DFT results

[GGA-PBEsol] tetragonal Cu3IrSc4 (space group P4/mmm): V/N = 16.4 Å^3/atom
[WC] half-Heusler CoVGe: V/N = 13.6 Å^3/atom
[EAM (force field)] trigonal Pt3WTi2 (space group P3m1), pressurized to 12 GPa: V/N = 15.2 Å^3/atom
[r²SCAN] tetragonal TiZrGe2O8 (space group I-4): V/N = 10.0 Å^3/atom
[MACE-MPA-0 (machine-learned potential)] LaCN2Cl (space group P21/m), -2.4% biaxial strain in the (001) plane: V/N = 15.7 Å^3/atom; vs experiment: unstrained LaCN2Cl (P21/m): volume 15.92 Å³/atom (diffraction)
[HSE] orthorhombic TiTa2Ge (space group Cmcm): V/N = 16.5 Å^3/atom
[AM05+U] infinite-layer NiYO2: V/N = 11.2 Å^3/atom
[GGA-PBEsol] Pb3HgTe4 (space group P4/mmm), at 8 GPa: V/N = 28.0 Å^3/atom
[PET-MAD-S 1.6+D3(BJ) (machine-learned potential)] rhombohedral ZnAs2Te (space group R3m): V/N = 25.2 Å^3/atom
[GGA-PBEsol] monoclinic ZnLaSi2 (space group P2_1/m): V/N = 19.4 Å^3/atom
[SevenNet-l3i5+D3(BJ) (machine-learned potential)] monoclinic ZnCu2GeS2Te2 (space group C2), biaxial ε_∥ = +1.2%, (001) plane: V/N = 22.5 Å^3/atom
[PET-MAD-S 1.6 (machine-learned potential)] orthorhombic GaNb3N (space group Cmcm): V/N = 14.4 Å^3/atom
[GGA-PBEsol] orthorhombic B6NSb5 (space group Pmm2): V/N = 15.8 Å^3/atom
[r²SCAN] tetragonal GaNi3 (space group I4/mmm), ε_[110] = -0.75%, uniaxial: V/N = 11.0 Å^3/atom
[GGA-PBEsol] monoclinic Pd2La8Se2S3O (space group C2/m): V/N = 24.8 Å^3/atom
[GGA-PBEsol] PtAgCuAl (space group Pmmm): V/N = 14.2 Å^3/atom
[r²SCAN] cubic Mo2Y2O7 (space group Fd-3m), biaxial ε_∥ = +2%, (001) plane: V/N = 12.6 Å^3/atom; vs experiment: unstrained Mo2Y2O7 (Fd-3m): volume 12.17 Å³/atom (diffraction)
[LDA] hexagonal La2RbCsO4 (space group P-6m2), ε_[1-100] = -3%, uniaxial: V/N = 19.0 Å^3/atom
[r²SCAN] B19 PtTi (space group Pmma), biaxial ε_∥ = -2%, (100) plane: V/N = 15.1 Å^3/atom; vs experiment: unstrained PtTi (Pm-3m): volume 16.26 Å³/atom (diffraction)
[r²SCAN] Mo, ε_[001] = +1.2%, uniaxial: V/N = 15.8 Å^3/atom; vs experiment: unstrained Mo (Im-3m): volume 15.58 Å³/atom (diffraction)
[MACE-MPA-0 (machine-learned potential)] monoclinic Ni2Mn2PtFe2 (space group C2/m): V/N = 12.5 Å^3/atom
[rev-vdW-DF2] Sn2HfF8 (space group C2/m), +1.5% biaxial strain in the (001) plane: V/N = 17.2 Å^3/atom
[r²SCAN] Hf6CSb (space group R-3): V/N = 20.0 Å^3/atom
[SevenNet-0 (machine-learned potential)] ScCuF6 (space group R-3m): V/N = 10.2 Å^3/atom
[SevenNet-0 (machine-learned potential)] monoclinic Ni4PdCo3 (space group C2/m): V/N = 11.5 Å^3/atom
[r²SCAN] monoclinic VTiN2 (space group C2/m): V/N = 9.2 Å^3/atom
[MACE-MPA-0 (machine-learned potential)] monoclinic SnY4SbS2 (space group P2/m), biaxial ε_∥ = -2.4%, (010) plane: V/N = 24.8 Å^3/atom
[r²SCAN] monoclinic Pb3Cd2ZnV (space group C2/m) (remark: not the ground state): V/N = 25.2 Å^3/atom
[GGA-PBEsol] rhombohedral LiGe2 (space group R-3m): V/N = 19.0 Å^3/atom
[MACE-MPA-0 (machine-learned potential)] rhombohedral CuPt3Si6 (space group R-3m): V/N = 15.9 Å^3/atom
[r²SCAN] rock-salt InAs (space group Fm-3m), at 2 GPa: V/N = 22.4 Å^3/atom; vs experiment: InAs (F-43m) at ambient pressure: volume 27.79 Å³/atom (diffraction)
[BEEF-vdW] r-BN, pressurized to 6 GPa: V/N = 8.2 Å^3/atom; vs experiment: BN (F-43m) at ambient pressure: volume 5.91 Å³/atom (diffraction)